At the r2SCAN+rVV10 level, K2Hg3Se4 [Ibam, no. 72] shows a ΔEf of -0.69 eV per atom. According to r²SCAN, LiNi2Al4 [P4/mmm, no. 123] has a ΔEf of -0.48 eV per atom. According to optB86b-vdW, tungsten thiotetrabromide (WSBr4) [I4, no. 79] has a ΔEf of -0.47 eV per atom. According to r2SCAN+D4, silver iodide (AgI) [R3m, no. 160] has a ΔEf of -0.25 eV per atom. Experimentally, AgI (P63mc) has a formation enthalpy of -62 kJ/mol (at 298 K, from a thermochemical table). According to r²SCAN, calcium carbonate (CaCO3) [P21, no. 4] has a ΔEf of -2.42 eV per atom. Experimentally, CaCO3 (trigonal, R-3c) has a formation enthalpy of -1207 kJ/mol. According to r2SCAN+rVV10, Ba2SnI6 [P-3, no. 147] has a ΔEf of -1.56 eV per atom. At the r2SCAN+rVV10 level, Li4CoH4 [I4/m, no. 87] shows a ΔEf of -0.30 eV per atom. At the r2SCAN+D4 level, NbSeCl [R3m, no. 160] shows a ΔEf of -1.30 eV per atom. At the r2SCAN+rVV10 level, Cs2LiSbS4 [I-42m, no. 121] shows a ΔEf of -1.04 eV per atom. According to r2SCAN+rVV10, CsRbPt [P63/mmc, no. 194] has a ΔEf of -0.03 eV per atom. According to HSE06, strontium metaantimonate (SrSb2O6) [R32, no. 155] has a ΔEf of -1.71 eV per atom. At the r2SCAN+rVV10 level, bismuth telluroiodide (BiTeI) [P-3m1, no. 164] shows a ΔEf of -0.41 eV per atom. Experimentally, BiTeI (P3m1) has a formation enthalpy of -82.58 kJ/mol, or -0.2853 eV/atom (298 K, EMF data of Aliev and Babanly 2008). At the r²SCAN level, LiScMgSb2 [P3m1, no. 156] shows a ΔEf of -0.80 eV per atom. According to HSE06, KMgAs [P4/nmm, no. 129] has a ΔEf of -0.78 eV per atom. At the r²SCAN level, LiPdH [Pmmm, no. 47] shows a ΔEf of -0.38 eV per atom. At the r2SCAN+rVV10 level, WOSCl [C2, no. 5] shows a ΔEf of -1.45 eV per atom. According to r²SCAN, YTh2O [P-3m1, no. 164] has a ΔEf of -1.48 eV per atom. At the r²SCAN level, TaSeS [P21/m, no. 11] shows a ΔEf of -1.04 eV per atom. At the r²SCAN level, half-Heusler ZrNiSn [F-43m] shows a ΔEf of -0.75 eV per atom. At the r²SCAN level, Sr4NiPdCu2 [P-6m2, no. 187] shows a ΔEf of -0.19 eV per atom. At the rev-vdW-DF2 level, ordered In0.5Ga0.5Se [Cm, no. 8] shows a ΔEf of -0.48 eV per atom. At the r²SCAN level, barium thiocyanate (Ba(SCN)2) [P-4m2, no. 115] shows a ΔEf of -0.53 eV per atom. At the r²SCAN level, Li9Hg [R-3m] shows a ΔEf of -0.11 eV per atom. At the r²SCAN level, Zr2NS [P63/mmc, no. 194] shows a ΔEf of -1.83 eV per atom.